## tetragonal YBi2O4Cl (No. 123)
PBEsol results
lattice parameter a: 3.849 Å
c-axis length: 8.827 Å
density ρ: 7.698 g cm⁻³
avg. NN distance rNN: 2.383 Å
lab value: a = 3.849, c = 8.885 Å (powder X-ray diffraction)

## A15 V3Ir
PBEsol results
lattice parameter a: 4.729 Å
density ρ: 10.83 g cm⁻³
avg. NN distance rNN: 2.434 Å
lab value: a = 4.785 Å (Cr3Si type)

## hexagonal HfB2
PBEsol results
lattice parameter a: 3.127 Å
c-axis length: 3.448 Å
density ρ: 11.38 g cm⁻³
avg. NN distance rNN: 2.036 Å
lab value: a = 3.142, c = 3.476 Å (hexagonal), density = 11.2 g/cm³ (hexagonal, theoretical density)

## GaAlP2 (P-4m2), +1% biaxial strain in the (001) plane
PBEsol results
lattice parameter a: 3.895 Å
c-axis length: 5.393 Å
density ρ: 3.219 g cm⁻³
avg. NN distance rNN: 2.369 Å
min. Ga–1NN distance: 2.369 Å
longest Ga–neighbour distance in the first coordination sphere: 2.369 Å

## TaW2 (I4/mmm)
PBEsol results
lattice parameter a: 3.185 Å
c-axis length: 9.610 Å
density ρ: 18.68 g cm⁻³
avg. NN distance rNN: 2.745 Å

## trigonal HfWC (No. 156)
PBEsol results
lattice parameter a: 3.093 Å
c-axis length: 4.989 Å
density ρ: 15.04 g cm⁻³
avg. NN distance rNN: 2.171 Å

## rhombohedral MgZnSe2 (No. 166)
PBEsol results
lattice parameter a: 3.794 Å
c-axis length: 18.59 Å
density ρ: 5.325 g cm⁻³
avg. NN distance rNN: 2.664 Å
min. Mg–1NN distance: 2.721 Å
longest Mg–neighbour distance in the first coordination sphere: 2.721 Å

## antifluorite Li2Te
PBEsol results
lattice parameter a: 6.448 Å
density ρ: 3.506 g cm⁻³
avg. NN distance rNN: 2.792 Å
lab value: a = 6.517 Å (antifluorite), density = 3.39 g/cm³ (fluorite, X-ray)

## cuprite Cu2O
PBEsol results
lattice parameter a: 4.232 Å
density ρ: 6.270 g cm⁻³
avg. NN distance rNN: 1.832 Å
min. O–1NN distance: 1.832 Å
longest O–neighbour distance in the first coordination sphere: 1.832 Å
lab value: a = 4.27 Å (cubic, 300 K), density = 6 g/cm³ (cubic)

## c-BN
PBEsol results
lattice parameter a: 3.607 Å
density ρ: 3.512 g cm⁻³
avg. NN distance rNN: 1.562 Å
lab value: a = 3.616 Å (cubic, 300 K), density = 3.45 g/cm³ (cubic (borazon), single crystal)

## cubic BaCl2 (Fm-3m), at 4 GPa
PBEsol results
lattice parameter a: 7.018 Å
density ρ: 4.002 g cm⁻³
avg. NN distance rNN: 3.039 Å
min. Cl–1NN distance: 3.039 Å
longest Cl–neighbour distance in the first coordination sphere: 3.039 Å
dilatation ΔV/V: -9.004 %
lab value: BaCl2 (Pnma) at ambient pressure: density = 3.856 g/cm³ (listed as specific gravity); BaCl2 (fluorite, Fm-3m) at ambient pressure: a = 7.34 Å

## tetragonal Hf2Ge (No. 140)
PBEsol results
lattice parameter a: 6.545 Å
c-axis length: 5.262 Å
density ρ: 12.66 g cm⁻³
avg. NN distance rNN: 2.745 Å
min. Hf–1NN distance: 2.802 Å
longest Hf–neighbour distance in the first coordination sphere: 3.498 Å
lab value: a = 6.574, c = 5.361 Å (CuAl2 type)

## trigonal CdAs2O6 (No. 162), +1.5% [0001] uniaxial strain
PBEsol results
lattice parameter a: 4.869 Å
c-axis length: 4.962 Å
density ρ: 5.840 g cm⁻³
avg. NN distance rNN: 1.904 Å
min. As–1NN distance: 1.851 Å
longest As–neighbour distance in the first coordination sphere: 1.851 Å
lab value: unstrained CdAs2O6 (P-31m): a = 4.827, c = 4.866 Å (293 K, diffraction)

## rhombohedral perovskite KNbO3, -0.5% [0001] uniaxial strain
PBEsol results
lattice parameter a: 5.663 Å
c-axis length: 6.911 Å
density ρ: 4.672 g cm⁻³
avg. NN distance rNN: 2.073 Å
min. Nb–1NN distance: 1.904 Å
longest Nb–neighbour distance in the first coordination sphere: 2.105 Å
lab value: unstrained KNbO3 (distorted perovskite, Amm2): density = 4.62 g/cm³

## rutile GeO2, (001) biaxial strain, ε = +0.75%
PBEsol results
lattice parameter a: 4.464 Å
c-axis length: 2.873 Å
density ρ: 6.071 g cm⁻³
avg. NN distance rNN: 1.884 Å
min. O–1NN distance: 1.884 Å
longest O–neighbour distance in the first coordination sphere: 1.937 Å
lab value: unstrained GeO2 (rutile, P42/mnm): a = 4.403, c = 2.866 Å; unstrained GeO2 (tetragonal, P42/mnm): density = 6.24 g/cm³

## α-Sn (Fd-3m), at 6 GPa
PBEsol results
lattice parameter a: 6.306 Å
density ρ: 6.289 g cm⁻³
avg. NN distance rNN: 2.731 Å
min. Sn–1NN distance: 2.731 Å
longest Sn–neighbour distance in the first coordination sphere: 2.731 Å
dilatation ΔV/V: -10.42 %
lab value: Sn (grey tin, Fd-3m) at ambient pressure: density = 5.75 g/cm³ (293 K); Sn (α, Fd-3m) at ambient pressure: a = 6.489 Å

## tetragonal NbRuAl2 (No. 119)
PBEsol results
lattice parameter a: 3.947 Å
c-axis length: 7.684 Å
density ρ: 6.879 g cm⁻³
avg. NN distance rNN: 2.754 Å

## B1 LiF
PBEsol results
lattice parameter a: 4.003 Å
density ρ: 2.686 g cm⁻³
avg. NN distance rNN: 2.002 Å
mean interatomic distance between lithium and its 6 nearest neighbouring atoms: 2.002 Å
lab value: a = 4.027 Å, density = 2.64 g/cm³ (cubic, 298 K)

## rhombohedral GeTe, (0001) biaxial strain, ε = +1%
r2SCAN results
lattice parameter a: 4.229 Å
c-axis length: 10.91 Å
density ρ: 5.900 g cm⁻³
avg. NN distance rNN: 2.829 Å
min. Ge–1NN distance: 2.829 Å
longest Ge–neighbour distance in the first coordination sphere: 3.293 Å
lab value: unstrained GeTe (R3m): density = 6.2 g/cm³; unstrained GeTe (rhombohedral, R3m): a = 4.17, c = 10.71 Å

## tetragonal YC2, at 6 GPa
r2SCAN results
lattice parameter a: 3.607 Å
c-axis length: 6.125 Å
density ρ: 4.706 g cm⁻³
avg. NN distance rNN: 1.666 Å
min. Y–1NN distance: 2.417 Å
longest Y–neighbour distance in the first coordination sphere: 2.631 Å
lab value: YC2 (tetragonal, I4/mmm) at ambient pressure: a = 3.663, c = 6.171 Å, density = 4.53 g/cm³

## trigonal CaZn2P2 (No. 164)
PBEsol results
lattice parameter a: 3.987 Å
c-axis length: 6.732 Å
density ρ: 4.171 g cm⁻³
avg. NN distance rNN: 2.506 Å
min. P–1NN distance: 2.408 Å
longest P–neighbour distance in the first coordination sphere: 2.503 Å
lab value: a = 4.038, c = 6.836 Å (CaAl2Si2 type, X-ray diffraction)

## cubic Laves phase ZrMo2
PBEsol results
lattice parameter a: 7.530 Å
density ρ: 8.808 g cm⁻³
avg. NN distance rNN: 2.816 Å
lab value: a = 7.548 Å (diffraction), density = 8605 kg/m³ (C15 Laves, polycrystal, X-ray density)

## trigonal BeCdSSe (No. 156), (0001) biaxial strain, ε = -0.75%
PBEsol results
lattice parameter a: 3.769 Å
c-axis length: 6.606 Å
density ρ: 4.750 g cm⁻³
avg. NN distance rNN: 2.279 Å
min. Se–1NN distance: 2.193 Å
longest Se–neighbour distance in the first coordination sphere: 2.193 Å

## CuAu-ordered GaAlN2 (P-4m2)
PBEsol results
lattice parameter a: 3.143 Å
c-axis length: 4.425 Å
density ρ: 4.737 g cm⁻³
avg. NN distance rNN: 1.909 Å